First-principles data

Task: estimate the MS2 result for CsCuZrS3 in Cmcm.
Answer: atomic volume 23.9 A^3/atom

Q: What does rVV10 give for orthorhombic Fe₇C₃ in Pnma, orthorhombic?
A: The formation energy is 0.13 eV per atom.

Q: What does optB88-vdW give for MoNa₃O₄Cl in P4/nmm, tetragonal?
A: The unit-cell parameter a is 7.484 angstrom and the cell length c is 5.318 angstrom.
Measurements on it find a = 7.494, c = 5.341 Å (296 K, diffraction).

Task: estimate the rev-vdW-DF2 result for α-cadmium(II) sulfate.
Answer: formation energy -1.43 eV per atom
As measured, it has a formation enthalpy of -222.22 kcal/mol (291 K).

Task: estimate the r2SCAN meta-GGA result for monoclinic arsenic(III) telluride.
Answer: E_coh 2.51 eV per atom
Measurements on As2Te3 (C2/m) find a cohesive energy of 2.64 eV per atom (heats of formation).

Q: What does r2SCAN meta-GGA give for scheelite-type barium tungstate (at the r2SCAN+rVV10 geometry) (remark: of the electrons alone, at long wavelengths)?
A: The real part of the refractive index is 1.82 and the birefringence magnitude is 0.00105.
Experiment gives BaWO4 (I41/a) a refractive index of 1.84 (tetragonal, at 1064 nm).

Q: What does DFT (PBE) give for In₃Pd₂ in P3̄m1, trigonal?
A: The formation energy is -0.47 eV per atom.
In experiments on In3Pd2 (P-3m1), the formation enthalpy is -276.1 kJ/mol (powder, 320 K, tin solution calorimetry).

Q: What does BLYP give for YAg in Pm-3m?
A: The atomic volume is 25.2 A^3/atom.
Measurements on YAg (Pm-3m) find a volume of 23.70 Å³/atom (diffraction).

Task: estimate the LAK result for Heusler Ru2MnSi in Fm-3m (remark: in its own antiferromagnetic order).
Answer: magnetic moment per atom 0.00 Bohr magnetons per atom

Task: estimate the optB86b-vdW result for ilmenite (ferrous titanate).
Answer: magnetic moment per atom 0.80 Bohr magnetons per atom

Task: estimate the DFT-LDA result for hcp holmium in P6₃/mmc, hexagonal.
Answer: atomic volume 27.9 A^3/atom
When it is measured, the volume is 31.12 Å³/atom (diffraction).

Task: estimate the rev-vdW-DF2 result for hexagonal close-packed rhenium.
Answer: B_0 377 GPa
In experiments on it, the bulk modulus is 364.6 GPa (hcp, 298 K).

Q: What does revTPSS give for C in Fd-3m?
A: The atomic volume is 5.6 A^3/atom.
Experiment gives C (Fd-3m) a volume of 5.67 Å³/atom (323 K, diffraction).

Q: What does B3LYP give for InHg₇S₆Cl₅ in P1̄, triclinic (remark: it relaxed far from the starting structure)?
A: The calculated energy gap is 2.65 eV.
As measured, InHg7S6Cl5 (triclinic) has a band gap of 2.54 eV.

Task: estimate the RPBE result for hcp Co in P63/mmc.
Answer: B_0 195 GPa
Measurements on it find a bulk modulus of 191 GPa (298 K).

Task: estimate the LAK result for rhombohedral praseodymium aluminate.
Answer: formation energy -3.53 eV per atom